First-principles data

Crystal, Symmetry, Case, Functional, Remark, Result, lab value
CdZnGeO4, "Pmc2_1, #26", -, r2SCAN+rVV10, -, atomic volume 11.6 Å3/atom, -
TaSiP, "P4/nmm, #129", -, GGA-PBEsol, -, "wavenumber of the lowest-lying optical phonon at the Brillouin zone centre (negative if imaginary) 96.38 cm^-1; ρ_ab (phonon-limited, 300 K) 37.87 μΩ·cm; ρ_ph(300 K) along c 40.97 μΩ·cm; electron-phonon coupling parameter 0.253; electron mean free path λ (300 K) 8.627 nm", -
gurimite (barium orthovanadate), -, -, HSE, -, atomic volume 15.9 Å3/atom, volume 15.70 Å³/atom (diffraction)
RhZr2, I4/mcm, -, PET-OMAD-S (machine-learned potential), -, wavenumber of the lowest-lying optical phonon at the Brillouin zone centre (negative if imaginary) 80.52 cm^-1, -
MgZr3P, "Pm-3m, #221", -, r²SCAN, without LO-TO splitting, highest Γ-point phonon frequency 498 cm^-1, -
Ga5In3P8, "P3m1, #156", -, GGA-PBEsol, -, effective mass of electrons 0.17 m₀, -
PbSiO3, Pm-3m, -, DFT-LDA, -, computed band gap 1.86 eV, -
Mn4Co4BiSb3, P-43m, -, PET-OMat-S (machine-learned potential), -, longitudinal acoustic velocity (polycrystalline average) 4.468 km/s; shear sound speed (polycrystalline) 2.239 km/s; Debye characteristic temperature from elastic data 292.5 K, -
Ta2CrCo3, "R-3m, #166", -, RPA@PBEsol, doubtful: it includes the strain energy of another functional's geometry, formation energy per atom -0.16 eV/atom, -
GaAlBAs3, "P3m1, #156", pressure: 2.5 GPa, r2SCAN0, -, computed E_g (direct) 1.990 eV, -
Ti4AsSiN2, "P-6m2, #187", with the lattice vectors of Ti4AuSiN2, GGA-PBEsol, -, "near-Fermi-level density of states (DOS, window half-width ≈ 0.2 eV) 0.563 states/eV per atom", -
PdPt5Ag2, "Immm, #71", +1.6% [001] uniaxial strain, EAM (force field), without LO-TO splitting, highest Γ-point phonon frequency 220 cm^-1, -